First-principles data

Task: estimate the HSE12s result for Fe3Sn [P63/mmc].
Answer: density of states within about 0.4 eV of the Fermi level 0.311 states/eV per atom, spin polarisation near the Fermi level -38.18 % and largest spin moment on one atom 3.308 μB
Experiment gives it an ordered moment of 2.2 μB (for Fe, saturation magnetisation).

Q: What does DFT-HSE06 give for Pd substituting for Nb (3-fold site) in Ba5Nb4O15 [P-3m1] (1 in 4)?
A: The calculated widest gap near the Fermi level is 1.820 eV, the calculated gap between filled and empty levels is 0.711 eV, the net spin moment of the cell is 1 μB and the largest spin moment on one atom is 0.251 μB.
When undoped Ba5Nb4O15 (P-3m1) is measured, the band gap is 3.59 eV (powder, UV-vis diffuse reflectance).

Q: What does HISS give for a (100)-oriented surface of Ga4NPAs2 [I-42m] (10.6 Å thick film)?
A: The calculated band gap is 1.0 eV.

Task: estimate the HSEsol result for a (010)-oriented surface of Ba2HfOS3 [Immm] (7.5 Å thick film).
Answer: calculated band gap 2.0 eV

Q: What does DFT-PBEsol give for a (101)-oriented surface of Tl2SeI4 [I4/mmm] (5.9 Å thick film)?
A: The ionization energy is 5.2 eV.

Q: What does DFT-PBEsol give for Mg substituting for Ag in AgInGa5 [P4/mmm] (1 in 8) (remark: doubtful)?
A: The substitution energy is -0.4 eV.

Q: What does DFT-HSE06 give for MgMnSe2O8 [I-4m2]?
A: The calculated widest gap near the Fermi level is 3.442 eV, the calculated gap between filled and empty levels is 3.442 eV and the largest spin moment on one atom is 4.623 μB.

Q: What does HISS give for SrY2Sn9 [P4/mmm]?
A: The density of states within about 0.4 eV of the Fermi level is 0.394 states/eV per atom.

Q: What does r2SCAN+SOC give for the (001) surface of Ti2TaGe6 [C222] (20.2 Å film) (remark: doubtful: it includes the strain energy of another functional's geometry)?
A: The surface energy is 1.6 J/m2.

Q: What does r2SCAN+SOC give for a (11-20)-oriented surface of Zr2GaN [R3m] (9.7 Å thick film)?
A: The work function is 3.0 eV.

Task: estimate the DFT-PBEsol result for V_Nb[0] (site 2 of 3) in Nb4WCr3N4 [Amm2] (24-atom supercell).
Answer: density of states within about 0.4 eV of the Fermi level 0.458 states/eV per atom

Task: estimate the DFT-PBEsol result for Ra2CaSeO6 [Fm-3m].
Answer: static dielectric constant 16

Q: What does DFT (LDA) give for a freestanding sheet of ZrSnS2Se2 [C2/m] (2 monolayers)?
A: The density of states within about 0.2 eV of the Fermi level is 0.240 states/eV per atom.

Q: What does DFT-HSE06 give for V_Ba[0] in Ba2CaMg3 [P4/mmm] (24-atom host supercell, chemical potentials taken from the elemental phases) (remark: doubtful: it includes the strain energy of another functional's geometry)?
A: The formation energy is 1.4 eV.

Q: What does DFT-r2SCAN give for PtNi3O6 [R3]?
A: The lattice constant a is 4.992 Å and the lattice constant c is 13.49 Å.

Q: What does SevenNet-l3i5 (machine-learned potential) give for Zn4Al3 [P63/m]?
A: The bulk modulus is 71 GPa.